First-principles data

We ran PBEsol+DMFT on MnZnMo2O8 in P-1 (2 + 2 superlattice) and found that its largest screened d-shell local moment in the paramagnetic phase is 4.731 μB and its largest instantaneous d-electron local moment is 4.761 μB.
When AlInCu2S2TeSe in P1 (3/3 superlattice) is calculated with HSE06, the calculated VBM–CBM gap is 1.67 eV.
We ran HSE06 on the yttrium copper silver oxide Y2CuAgO4 in P-6m2 (1/1 superlattice) and found that its density is 5.392 g/cm³, its average nearest-neighbor distance is 2.026 Å, its length of lattice vector a is 3.513 Å, its c-axis length is 11.91 Å, its mean separation ⟨d⟩ between copper and its 2 closest neighbors is 1.825 Å and its mean separation ⟨d⟩ between silver and its 2 closest neighbors is 2.060 Å.
We ran LDA on intermetallic HfMn2Co2Zn in Imm2 (1/1 superlattice) (remark: not the ground state) and found that its total magnetic moment per atom is 0.42 μB/atom.
We ran LDA on HgCN2 in R-3m and found that its calculated VBM–CBM gap is 0.65 eV.
When Mg3Cd3SeSTe4 in Cm (2 + 2 superlattice) is calculated with r²SCAN, the E_f is -0.92 eV/atom.
As measured, Fe3Ge (Fm-3m) has a saturation moment per atom of 1.323 μB (saturation magnetisation). We ran PBEsol on the iron germanide Fe3Ge in Fm-3m and found that its total magnetic moment per atom is 1.31 μB/atom.
When Ta2V in P4/mmm is calculated with PBEsol+DMFT, the largest screened d-shell local moment in the paramagnetic phase is 0.505 μB, the largest instantaneous d-electron local moment is 1.915 μB and the quasiparticle mass enhancement is 1.232.
In experiments on Mo2C (Pbcn), the shear modulus is 139 GPa (ultrasonic pulse-echo). In experiments on Mo2C (β, hexagonal, P63/mmc), the Young's modulus is 540 GPa. When Mo2C (molybdenum hemicarbide) in P-3m1 is calculated with MACE-MPA-0 (machine-learned potential), the isotropic shear modulus μ (Hill approximation) is 108.0 GPa, the E_Hill is 286.6 GPa, the C11 is 396.5 GPa, the C12 is 155.3 GPa, the C13 is 233.1 GPa and the C33 is 491.4 GPa.
When VAu2 (Cmcm) is measured, the volume is 15.93 Å³/atom (diffraction). We ran PBEsol on intermetallic VAu2 in Immm and found that its mean atomic volume is 15.9 Å^3/atom.
We ran PBEsol+DMFT on NbTaSe2S2 in Cm (1/1 superlattice) and found that its largest screened d-shell local moment in the paramagnetic phase is 0.161 μB, its largest instantaneous d-electron local moment is 1.691 μB and its quasiparticle mass enhancement is 1.069.
We ran r²SCAN on intermetallic Cr4Fe2AlGa in Pmmm (1/1 superlattice) and found that its mean separation ⟨d⟩ between gallium and its 14 closest neighbors is 2.618 Å.